Simulation summary

orthorhombic Pd13Zn3 in Amm2 by r²SCAN → density 11.21 g/cm³, energy above competing phases 15 meV/atom, cohesive energy 3.87 eV/atom, states at Fermi level 0.94 per eV per atom
orthorhombic Ca2BiMnO6 in Cmc2_1 by HSE06 → calculated band gap 3.03 eV
tetragonal VMo4Si3 (301) in I4/mcm by r²SCAN → work function 4.42 eV
tetragonal TiSn4O10 (201) in P-42_1m by r2SCAN+rVV10 → surface energy 1.68 J/m²
monoclinic AgGaSeS in Cc by r2SCAN+rVV10 → volume 22.7 Å³ per atom
chalcopyrite CuBS2 by an optimally tuned hybrid with spin-orbit coupling → calculated band gap 2.94 eV [expt.: band gap = 3.61 eV (powder, UV-Vis diffuse reflectance)]
chalcopyrite GaAs0.5P0.5 (110) in I-42d by r2SCAN+rVV10 → surface energy 0.95 J/m²
monoclinic BaMg3SiN4 in Cm by r2SCANh → formation energy -1.03 eV per atom
BaZn2(PO4)2 in P21/c by HSE06 → volume 14.9 Å³ per atom [expt.: volume = 14.78 Å³/atom (diffraction)]
rhombohedral GeSb3S6 in R3 by r2SCAN+rVV10 → shear modulus 9 GPa, Young's modulus 24 GPa
Sr2Sb2O7 in Imma by r²SCAN → formation energy -2.33 eV per atom
orthorhombic Sc2SbSe in Pmmn by r2SCAN, from the optical spectrum → plasma energy of the free electrons 3.29 eV